First-principles data

La3Y3P2As4 [C2, No. 5] by SevenNet-0 (machine-learned potential) -> cell volume per atom 26.6 A^3/atom
Hg2Zn5S5Se2 [R3m, No. 160], under biaxial strain of +0.8% in the (0001) plane by Stillinger-Weber (force field) -> energy relative to the unstrained structure 1.127 meV atom⁻¹, mean in-plane stress (negative in compression) 1.023 GPa
RbAgF6 [R-3] by r2SCAN meta-GGA (remark: doubtful: two programs disagree under PBEsol) -> directionally averaged hole effective mass (harmonic mean) 4.986 m_0
Al4CO4 [Cmc21, No. 36], [001] axis strained uniaxially by +0.5% by r2SCAN meta-GGA -> cell volume per atom 12.4 A^3/atom [experiment: unstrained Al4CO4 (Cmc21): volume = 12.46 Å³/atom (diffraction)]
Al7As4Sb3 [R3, No. 146], [0001] axis strained uniaxially by +0.8% by DD-RSH-CAM -> theoretical minimum direct band gap 2.388 eV
Ru7Ni3 [C2/m, No. 12] by GGA-PBEsol -> formation energy 0.16 eV/atom
HfNb3N2 [P4mm, No. 99] by GGA-PBEsol -> softest optical mode frequency at q = 0 (negative if unstable) 112.9 cm-1
Rh10SnGe5 [Pm], -1.5% biaxial strain in the (001) plane by PET-OMat-S (machine-learned potential) -> energy relative to the unstrained structure 4.274 meV atom⁻¹, mean in-plane stress (negative in compression) -3.097 GPa
Na3Ba3As2Bi [P-62m, No. 189] by SCAN -> theoretical minimum direct band gap 1.087 eV
CaSnS2 [Imma, No. 74] by r²SCANh -> theoretical energy band gap 0.45 eV
Rb2ZnCl2Br2 [I4/mmm] by GGA-PBEsol -> bulk modulus B 20 GPa
FeNi5 [P4/mmm], +1% biaxial strain in the (001) plane by HSEsol -> density of states N(E) averaged over approximately EF ± 0.2 eV 0.432 states/eV per atom, spin polarization ratio near the Fermi energy -51.19 %, largest atomic spin magnetic moment 3.164 μB
C10H4N2S2 [P21/c, No. 14] by r²SCAN+D3(BJ) -> directionally averaged hole effective mass (harmonic mean) 2.773 m_0
Mn2PtAl3 [Pmmm, No. 47], parallel (FM) spin order by GGA-PBEsol -> cell volume per atom 12.9 A^3/atom
LiSb3O4Br2 [Amm2], -1% biaxial strain in the (100) plane by MACE-MPA-0 (machine-learned potential) -> cell volume per atom 18.0 A^3/atom
CoAu2Ni2 [I4mm, No. 107], using the CoPd2Ni2 cell parameters by r2SCAN meta-GGA -> density of states N(E) averaged over approximately EF ± 0.2 eV 0.781 states/eV per atom, spin polarization ratio near the Fermi energy -55.58 %, largest atomic spin magnetic moment 1.949 μB